Sn substituting for Zr (6-fold site) in Zr3AlN2 (space group P63/mmc) (1 in 24) was studied in PET-OMat-S (machine-learned potential), where its substitutional energy equals 6.36 eV.

L12 ZrPt3 was studied in MACE-MPA-0 (machine-learned potential), where its V/N equals 16.6 Å^3/atom. In the lab, ZrPt3 (Pm-3m) shows a volume of 15.88 Å³/atom (diffraction).

Ta_Zr in Y5Zr3N8 (space group R-3m, #166) (substitution level 1/6) was studied in PBEsol, where its mean density of states in a window of roughly ±0.4 eV centred on E_F equals 0.225 states/eV per atom.

Within r²SCAN+D3(BJ), Bi_Sb[0] (next to 3 Se and 3 Te) in Bi4Sb2Se3Te6 (space group P3m1, #156) (cell size N_atoms = 60) is found to have a mean outward NN displacement Δr around the defect of 0.063 Å and a largest displacement magnitude among host-lattice atoms of 0.137 Å.

Within SevenNet-0 (machine-learned potential), HfZrTiNi4As4 (space group Pm, #6) is found to have a ΔE_f of -0.77 eV/atom.

PbCd2STe2(11-20) (space group P3m1, #156) (4.7 Å thick) was studied in sX-LDA, where its ionisation energy equals 5.75 eV.

Within r2SCAN, MnCo4Al3 (space group R-3m, #166) is found to have a magnetization M of 0.59 Bohr magnetons per atom.

Pd_Ag in NiAgCu2In2 (space group P3m1, #156) (substitution level 1/6) was studied in HSE06, where its substitutional energy equals -1.01 eV.

The (100) surface of Zr3GaO (space group Cmcm) (3.5 Å film) was studied in PBEsol, where its mean density of states in a window of roughly ±0.2 eV centred on E_F equals 1.107 states/eV per atom.

A (010) thin film of CrIrNi (thickness: approx. 8 Å, indexing: ordered cell, substitution: W for outermost Cr) was studied in HISS, where its mean density of states in a window of roughly ±0.2 eV centred on E_F equals 0.493 states/eV per atom.

The (001) surface of ScAu3 (space group Pmmn) (10.0 Å film) was studied in PBEsol, where its mean density of states in a window of roughly ±0.2 eV centred on E_F equals 0.459 states/eV per atom.

Within r2SCAN, Co_Cr in ScMoCr4 (space group F-43m, #216) (x_Co = 6.25%) is found to have an a-axis lattice constant of 6.877 Å, an average nearest-neighbor distance at the 6-coordinate dopant site of 2.450 Å and a relative change in volume per atom of -0.543 %.

Li_Mg in Mg2MnO3 (space group C2/m, #12) (substitution level 1/8) was studied in GAM (remark: doubtful: it includes the strain energy of another functional's geometry), where its substitutional energy equals 1.18 eV.

V_Zr[0] (site 2 of 2) in Zr4AuSnC2 (space group P-6m2, #187) (cell size N_atoms = 32) was studied in r2SCAN, where its mean outward NN displacement Δr around the defect equals 0.113 Å and its largest displacement magnitude among host-lattice atoms equals 0.180 Å.

MgHgZn2SeS3 (space group Cm, #8) was studied in PBEsol+D3(BJ) (remark: doubtful: it includes the strain energy of another functional's geometry), where its enthalpy of mixing ΔH_mix from the Cm end members MgHgZn2Se4 and MgHgZn2S4 equals -8.507 meV per atom.

V_O[0] (site 4 of 5) in Sc2AlNbO7 (space group Cm, #8) (cell size N_atoms = 33) was studied in GW (G0W0@r²SCAN), where its calculated highest occupied to lowest unoccupied eigenvalue gap equals 3.612 eV.